DFT results

Compound	Space group	Case	Method	Remark	Result	measured
C20H20S2	P-1	-	DFT (r2SCAN)	doubtful	electron effective mass 2.33 m_0	-
trigonal CuAg$_3$Au$_3$In$_5$	P3m1	-	PET-OMat-S (machine-learned potential)	-	G$_{VRH}$ 14.82 GPa; E$_{VRH}$ 41.16 GPa; single-crystal elastic constant C11 72.56 GPa; single-crystal elastic constant C12 51.77 GPa; single-crystal elastic constant C13 51.26 GPa; single-crystal elastic constant C33 109.3 GPa	-
montroydite (HgO)	-	-	r²SCAN+D3(BJ)	-	volume 16.1 Å³/atom	volume 16.07 Å³/atom (diffraction)
hexagonal Gd2O2S	P-3m1	+2.25% biaxial strain in the (11-20) plane	DFT-PBEsol	-	volume 17.1 Å³/atom	unstrained Gd2O2S (P-3m1): volume 17.15 Å³/atom (293 K, diffraction)
tetragonal MgHfPtZn	P-42m	-	TM	doubtful: it includes the strain energy of another functional's geometry	ΔH$_f$ -0.56 eV atom⁻¹	-
rhombohedral SrZnO$_2$	R-3m	-	vdW-DF2	-	directionally averaged hole effective mass (harmonic mean) 1.432 m_0; G$_{VRH}$ 17.25 GPa; E$_{VRH}$ 47.39 GPa; single-crystal elastic constant C11 86.15 GPa; single-crystal elastic constant C12 36.53 GPa	-
orthorhombic Ta$_3$SnSi	Cmmm	-	TM	doubtful: the cell isn't fully relaxed	ΔH$_f$ -0.28 eV atom⁻¹	-
KGdTe2	R-3m	+0.5% uniaxial strain along [1-100]	DFT (r2SCAN)	-	maximum local spin moment 6.783 Bohr magnetons	-
tetragonal Pb$_2$ZnSSe$_2$	I4mm	-	DFT (r2SCAN)	-	ΔH$_f$ -0.58 eV atom⁻¹	-
Rb2AuCuSe2	C2/m	-	DFT (LDA)	-	electron effective mass 0.32 m_0	-
orthorhombic Mn$_2$Mg$_5$Ga	Pbam	-	DFT-PBEsol	-	volume 17.8 Å³/atom	-
hexagonal Cs$_2$AgAuTe$_2$	P-6m2	-	WC	-	volume 36.1 Å³/atom	-